MoSi2-type Hf2Cu (I4/mmm): theory against experiment

Melting point
- calculated, PBEsol: 1513 K
- expt.: 1583 K

Lattice constant c
- calculated, PBE0: 11.32 Å
- calculated, vdW-DF-cx: 11.01 Å
- calculated, r2SCAN+rVV10: 11.09 Å
- calculated, r2SCAN0: 11.27 Å
- calculated, r2SCANh: 11.23 Å
- calculated, r2SCAN: 11.13 Å
- calculated, PBE: 11.18 Å
- calculated, vdW-DF3-opt2: 11.05 Å
- calculated, PBE+D3: 11.05 Å
- calculated, LDA: 10.85 Å
- calculated, BLYP: 11.31 Å
- calculated, HSE06+D3: 11.11 Å
- calculated, HSE06: 11.31 Å
- calculated, PBEsol: 11 Å
- expt.: 11.153 Å (C11b)

Volume
- calculated, r2SCANh: 18.65 Å³/atom
- calculated, vdW-DF-C09: 18.03 Å³/atom
- calculated, HSE06: 19 Å³/atom
- calculated, SevenNet-l3i5 (machine-learned potential): 18.72 Å³/atom
- calculated, BEEF-vdW: 18.95 Å³/atom
- calculated, PBE: 18.87 Å³/atom
- calculated, r2SCAN: 18.53 Å³/atom
- calculated, LAK: 19.36 Å³/atom
- calculated, PBEsol: 18.02 Å³/atom
- calculated, revPBE+D3: 18.05 Å³/atom
- calculated, PET-OMat-S (machine-learned potential): 18.69 Å³/atom
- calculated, vdW-DF3-opt2: 18.31 Å³/atom
- calculated, PET-OMat (a learned potential that was trained on PBE), at its own relaxed structure and not DFT's: 18.69 Å³/atom
- calculated, PBE0: 19.01 Å³/atom
- expt.: 18.64 Å³/atom (diffraction)

Lattice constant a
- calculated, LDA: 3.109 Å
- calculated, r2SCAN: 3.155 Å
- calculated, AM05: 3.137 Å
- calculated, HSE06: 3.175 Å
- calculated, RPBE: 3.207 Å
- calculated, PBEsol: 3.137 Å
- calculated, rVV10: 3.192 Å
- calculated, PBE: 3.179 Å
- calculated, B3LYP: 3.196 Å
- calculated, PBE0: 3.175 Å
- calculated, BEEF-vdW: 3.186 Å
- calculated, LAK: 3.206 Å
- calculated, BLYP: 3.217 Å
- calculated, r2SCAN+D4: 3.153 Å
- expt.: 3.164 Å (C11b)
- expt.: 3.17 Å (MoSi2 type)
- expt.: 3.17 Å (X-ray powder diffraction)